compound & symmetry & case & functional & computed band gap [eV] & experiment \\
\hline
trigonal GaAlN2 & No. 156 & uniaxial strain ∥ [11-20]: -1% & HSE06 & 4.20 & - \\
cubic SrTiO3 & No. 221 & - & HSEsol & 3.22 & band gap 3.2 eV (bulk) \\
orthorhombic Zr2TiVSi4 & No. 25 & - & LDA & 0.00 & - \\
monoclinic W2Mo5CrN8 & No. 6 & - & PBE & 0.00 & - \\
trigonal GaAl2N3 & No. 156 & (0001) plane strained biaxially by -3%, remaining dimensions unchanged & PBE0@PBE & 5.03 & GaAl2N3 (alloy, P63mc): band gap 4.87 eV (film, optical transmittance and reflectance) \\
trigonal Nb2O3Se & No. 156 & - & PBE+D2 & 0.00 & - \\
trigonal ZrTa5CN5 & No. 156 & - & r2SCAN & 0.00 & - \\
GeSiO4 & P21 & at 3 GPa & HSE06@PBE & 6.12 & - \\
hexagonal AlBNP & No. 187 & - & HSE06@PBE & 1.31 & - \\
trigonal CsKHfF6 & No. 156 & +1.2% isotropic strain within the (0001) plane & HSE06@PBE & 9.46 & - \\
NbW2S6 & P-3m1 & at 3 GPa & r2SCAN+rVV10 & 0.00 & - \\
tetragonal Sr2ZrTiO6 & No. 99 & - & PBEsol & 2.52 & - \\
Ge7Si & P3m1 & - & r2SCAN0 & 1.42 & - \\
orthorhombic Ti3MoN2 & No. 44 & uniaxially strained by +1.5% along [010], zero transverse strain & LDA & 0.00 & - \\
cubic PbHfO3 & - & starting from the Pm-3m structure & vdW-DF-cx & 2.38 & PbHfO3 (perovskite, Pbam): band gap 3.4 eV (optical measurement) \\
monoclinic W2MoS3Se3 & No. 8 & +1.5% isotropic strain within the (001) plane & HSE06@PBE & 1.25 & - \\